{"formula": "trigonal indium gallium aluminum phosphide (InGaAlP3)", "sg": "P3m1", "case": "-2% biaxial strain in the (0001) plane", "xc": "PBE", "strain along the (0001) plane normal [%]": 1.012}
{"formula": "tetragonal barium titanium tin oxide (Ba2TiSnO6)", "sg": "P4mm", "case": "+1% biaxial strain in the (001) plane", "xc": "PBE", "effective mass of electrons [m_0]": 0.49}
{"formula": "monoclinic palladium platinum nickel silicide (PdPt2NiSi4)", "sg": "Pm", "xc": "r2SCAN", "shortest Pd–X distance (X in the first shell) [Å]": 2.345, "longest Pd–X distance (X = first-shell neighbor) [Å]": 2.858}
{"formula": "cubic manganese silver telluride (Mn2AgTe4)", "sg": "Fd-3m", "xc": "PBE", "remark": "doubtful: it includes the strain energy of another functional's geometry", "E_form [eV per atom]": -0.08}
{"formula": "tetragonal Y6InC2Pb", "sg": "P4/mmm", "xc": "r2SCAN", "total density of states (TDOS) at EF [states/eV per atom]": 0.307}
{"formula": "triclinic TlKAs2F12", "sg": "P-1", "xc": "PBEsol", "softest optical mode frequency at q = 0 (negative if unstable) [cm⁻¹]": 24.08}
{"formula": "altaite (PbTe)", "case": "-1.5% uniaxial strain along [111]", "xc": "PBE", "a [Å]": 6.559, "density [g/cc]": 7.883, "average nearest-neighbor distance ⟨dNN⟩ [Å]": 3.280, "shortest Pb–X distance (X in the first shell) [Å]": 3.280, "longest Pb–X distance (X = first-shell neighbor) [Å]": 3.280, "average transverse strain [%]": 0.512, "experiment": "unstrained PbTe (cubic, Fm-3m): density = 8219 kg/m³ (300 K); unstrained PbTe (fcc, Fm-3m): a = 6.454 Å (298 K)"}
{"formula": "cubic lead selenide (PbSe)", "sg": "Fm-3m", "case": "on the lattice of SnSe", "xc": "CHGNet 0.3.0 (machine-learned potential)", "longitudinal sound velocity vl (polycrystalline) [km/s]": 2.789, "aggregate shear-wave velocity VS [km/s]": 0.735, "ΘD (elastic) [K]": 82.40, "experiment": "unstrained PbSe (Fm-3m): longitudinal speed of sound = 3200 m/s (300 K, ultrasonic pulse-echo), Debye temperature = 156 K (0 K); unstrained PbSe (NaCl type, Fm-3m): transverse speed of sound = 1760 m/s"}
{"formula": "monoclinic palladium platinum cobalt oxide (Pd2PtCo3O6)", "sg": "C2/m", "case": "at 5 GPa", "xc": "PBE", "longest Pt–X distance (X = first-shell neighbor) [Å]": 1.992, "volume strain εV [%]": -2.285}
{"formula": "α-Al2O3", "sg": "R-3c", "case": "at 5 GPa", "xc": "PBE", "calculated Eg (direct) [eV]": 6.372, "experiment": "Al2O3 (R-3c) at ambient pressure: band gap = 8.8 eV"}
{"formula": "rhombohedral Pb2TeS", "sg": "R-3m", "xc": "PBEsol", "calculated band gap [eV]": 0.41}
{"formula": "rhombohedral hafnium zirconium selenide (HfZr3Se8)", "sg": "R-3m", "case": "+5.4% shear strain between [0001] and [1-100]", "xc": "r2SCAN+rVV10", "electronic DOS in a window of about ±0.4 eV centered on the Fermi energy [states/eV per atom]": 0.318}
{"formula": "tetragonal Mg-La-Y compound Mg5LaY4", "sg": "P4/mmm", "xc": "PET-OMAD-S (machine-learned potential)", "elastic constant C44 [GPa]": 37.27}
{"formula": "trigonal cobalt zinc telluride (CoZnTe2)", "sg": "P3m1", "case": "+0.75% biaxial strain in the (11-20) plane", "xc": "MACE-MPA-0 (machine-learned potential)", "V/N [Å³/atom]": 26.9}
{"formula": "rhombohedral GeSi3", "sg": "R3m", "case": "+1% biaxial strain in the (0001) plane", "xc": "HSE03", "calculated band gap [eV]": 0.89}
{"formula": "W12Pt2AgAl", "sg": "P2/m", "xc": "PBE", "density [g/cc]": 17.74, "average nearest-neighbor distance ⟨dNN⟩ [Å]": 2.573, "a [Å]": 7.105, "cell parameter along the b axis [Å]": 5.041, "unit-cell edge length c [Å]": 7.139, "angle between the a and c axes of the conventional cell [°]": 90.10}
{"formula": "monoclinic Co-Ni compound Co2Ni", "sg": "Cm", "case": "+1% uniaxial strain along [001]", "xc": "PET-OMat-S (machine-learned potential)", "V/N [Å³/atom]": 10.8}
{"formula": "hexagonal BN", "sg": "P-6m2", "xc": "GW (G0W0 from PBEsol)", "calculated Eg (direct) [eV]": 6.108, "experiment": "BN (hexagonal (layered), P63/mmc): smallest direct gap = 6.42 eV (film, 300 K, photocurrent excitation spectroscopy)"}
{"formula": "rhombohedral silver germanide (Ag5Ge2)", "sg": "R-3m", "xc": "SCAN", "calculated band gap [eV]": 0.00}
{"formula": "orthorhombic titanium aluminum arsenide (TiAlAs)", "sg": "Fdd2", "case": "+3.6% biaxial strain in the (001) plane", "xc": "PBE", "electronic DOS in a window of about ±0.2 eV centered on the Fermi energy [states/eV per atom]": 0.392, "ΔE vs. the undeformed cell [meV per atom]": 34.85, "half-trace of the in-plane stress tensor (compression negative) [GPa]": 9.301}
{"formula": "Cd2SSe", "sg": "P3m1", "case": "P3m1 order with 50% unlike pairs", "xc": "HSE06", "remark": "doubtful: it includes the strain energy of another functional's geometry", "configurational energy relative to the ordered P3m1 structure containing 33% unlike pairs [meV per atom]": 0.296}
{"formula": "tetragonal tin zirconium selenide (SnZrSe4)", "sg": "I-4", "case": "+1% biaxial strain in the (001) plane", "xc": "HSE06@PBE", "calculated Eg (direct) [eV]": 2.115}
{"formula": "hexagonal Li6BSi2", "sg": "P-62m", "case": "on the lattice of Ti6BSi2", "xc": "PBE", "electronic DOS in a window of about ±0.2 eV centered on the Fermi energy [states/eV per atom]": 0.464}
{"formula": "trigonal TiVCSn", "sg": "P3m1", "case": "at 12 GPa", "xc": "PBEsol", "electronic DOS in a window of about ±0.2 eV centered on the Fermi energy [states/eV per atom]": 0.870, "degree of spin polarisation around EF [%]": 9.13, "largest single-site spin moment (m_max) [Bohr magnetons]": 0.463}
{"formula": "trigonal Si6GeC5", "sg": "P31m", "case": "-3% uniaxial strain along [11-20]", "xc": "LAK", "orientationally averaged effective hole mass (harmonic average) [m_0]": 0.529}
{"formula": "rhombohedral chromium manganese oxide (CrMn3O6)", "sg": "R3", "xc": "PBE", "magnetization M [μB per atom]": 0.30}
{"formula": "MoTiN2", "sg": "P-6m2", "xc": "r2SCAN", "V/N [Å³/atom]": 9.8}
{"formula": "WC-type NbN", "sg": "P-6m2", "case": "-0.5% biaxial strain in the (0001) plane", "xc": "LDA", "electronic DOS in a window of about ±0.2 eV centered on the Fermi energy [states/eV per atom]": 0.119, "ΔE vs. the undeformed cell [meV per atom]": 1.305, "half-trace of the in-plane stress tensor (compression negative) [GPa]": -4.068}
{"formula": "monoclinic calcium titanium cadmium antimonide (CaTiCd4Sb4)", "sg": "P2/m", "case": "-2.4% uniaxial strain along [010]", "xc": "PET-OMat-S (machine-learned potential)", "ΔE vs. the undeformed cell [meV per atom]": 1.127, "uniaxial stress (tension positive) [GPa]": -0.531}
{"formula": "tetragonal Cd-Li-Bi compound CdLiBi", "sg": "P4/nmm", "case": "on the lattice of MgLiBi", "xc": "PBEsol", "electronic DOS in a window of about ±0.2 eV centered on the Fermi energy [states/eV per atom]": 0.289}
{"formula": "trigonal Mn2SeTe", "sg": "P3m1", "xc": "PET-OMat-S (machine-learned potential)", "remark": "not the ground state", "E_form [eV per atom]": -0.21}
{"formula": "NiAs-type MoN", "sg": "P63/mmc", "case": "+1.5% biaxial strain in the (0001) plane", "xc": "PBEsol", "V/N [Å³/atom]": 10.0, "experiment": "unstrained MoN (P63mc): volume = 10.01 Å³/atom (diffraction)"}